r2SCAN gives Bi substituting for Ge (site 2 of 2) in ZrGe3O8 (space group Immm) (1 in 6) (remark: doubtful) a net spin moment of the cell of 0.250 μB and a largest spin moment on one atom of 0.056 μB.
PBE+D3(BJ) gives the ordered InP0.4As0.6 (11-20) surface (space group R3m) (4.3 Å thick film) (remark: doubtful: it includes the strain energy of another functional's geometry) a surface energy of 0.6 J/m2.
HSE06@PBE gives a two-dimensional structure of tin(II) oxide (space group Pmn2_1) (3-layer slab) an ionization energy of 5.6 eV. Measurements on SnO (P4/nmm) find an ionisation energy of 4.65 eV (film, p-type, measured in air, photoelectron spectroscopy in air).
PBEsol predicts that a neutral Al vacancy (site 2 of 3) in InAl5Sb6 (space group C222) (24-atom cell, from the pure elements) has a formation energy of 2.4 eV.
PBE gives B2 ruthenium monosilicide a lattice constant a of 2.935 Å, a density of 8.480 g/cm³, a mean distance to the nearest neighbour of 2.542 Å and a shortest distance between two atoms of 2.542 Å. When it is measured, a = 2.909 Å (CsCl type) and the density is 8.5 g/cm³ (β, B2).
GFN1-xTB (tight binding) gives Al5InAs5P (space group Cm) a volume of 22 Å³/atom.
PBEsol gives the (100) surface of InGaAl3As5 (space group Imm2) (6.1 Å film) (remark: doubtful) a work function of 5.0 eV.
PBE predicts that the CoNi2Si6 (100) surface (space group I4/mmm) (7.6 Å thick film) has a surface energy of 1.4 J/m2.
optB88-vdW gives a (110)-oriented film of MgTiAgTl (thickness of about 10 Å, with substitution of the outermost Tl by Pb) (remark: doubtful) a density of states at the Fermi level of 0.768 states/eV per atom.
PBE gives Ca2Ag7 (space group Cmcm) a formation energy of -0.2 eV/atom. In the lab, it shows a formation enthalpy of -169 kJ/mol (by solution calorimetry).
LDA gives TaMo4 (space group I4/m) a density of states within about 0.2 eV of the Fermi level of 0.482 states/eV per atom.
HSE06 predicts that the neutral point defect Mg_{V} in magnesium metavanadate (space group C2/m) (supercell of 27 atoms) has a computed widest gap near the Fermi level of 3.388 eV, a computed gap between filled and empty levels of 3.388 eV, a net spin moment of the cell of 1 μB and a largest spin moment on one atom of 0.419 μB.
PBE predicts that the neutral point defect V_{N} in TiNb3C2N2 (space group P-6m2) (supercell of 32 atoms) has a density of states within about 0.4 eV of the Fermi level of 0.432 states/eV per atom.
PBE gives Co3Pt2Ni3 (space group Pmmm) a density of states within about 0.4 eV of the Fermi level of 1.233 states/eV per atom, a spin polarisation near the Fermi level of -60.00 % and a largest spin moment on one atom of 1.808 μB.
rev-vdW-DF2 predicts that the point defect Bi_{Mo} (site 1 of 4) in ordered MoSe0.5Te1.5 (space group Pmm2) (x_Bi = 25%) has a lattice constant a of 3.527 Å, a lattice constant b of 14.02 Å, a lattice constant c of 6.458 Å, a mean distance from the doped site to its 6 nearest neighbours of 3.004 Å and a change in volume per atom of 9.985 %.
MS2 predicts that the point defect Al_{Si} (site 3 of 3) in HfSiC2 (space group P3m1) (on 1 of 9 sublattice sites) (remark: doubtful: the moment doesn't fit the electron count, so bands are partly filled on this k-mesh) has a net spin moment of the cell of 0.763 μB and a largest spin moment on one atom of 0.069 μB.
PBE gives the neutral point defect V_{Cl} in Cs2AgCrCl6 (space group P-3m1) (vs. pure elements, 30 atoms/cell) a formation energy of 2.1 eV.
PBEsol gives the dizirconium silicide (101) surface (space group I4/mcm) (10.3 Å thick film) a work function of 3.4 eV.
r²SCAN+rVV10 gives a (110)-oriented surface of diamond (carbon) (H-capped slab of thickness 8.8 Å) (remark: doubtful: it includes the strain energy of another functional's geometry) a surface energy relative to the bulk and H2 molecules of -0.574 J/m².
r2SCAN gives a two-dimensional structure of boron monoarsenide (space group Fmm2) (3-layer slab) an electron affinity of 4.4 eV.
PBE predicts that the point defect Zr_{Ta} in ordered Ta0.5Nb0.5Co2 (space group P-3m1) (x_Zr = 16.7%) has a density of states within about 0.4 eV of the Fermi level of 1.464 states/eV per atom, a spin polarisation near the Fermi level of -10.19 %, a net spin moment of the cell of 12.55 μB and a largest spin moment on one atom of 0.878 μB.
PBEsol predicts that elemental manganese (space group Fm-3m) (remark: doubtful) has a bulk modulus of 312 GPa. In experiments on Mn (I-43m), the bulk modulus is 118 GPa (293 K).
PBEsol predicts that YThN2 (space group P4/mmm) has a density of states within about 0.4 eV of the Fermi level of 0.263 states/eV per atom, a highest zone-centre vibration of the computed cell of 375.9 cm⁻¹ and an energy of mixing from ThN and YN in the Fm-3m structure of 21.08 meV/atom.
MACE-MPA-0 (machine-learned potential) predicts that caesium hexachloroplatinate (space group Fm-3m) has a volume of 34 Å³/atom. In the lab, it shows a volume of 29.41 Å³/atom (diffraction).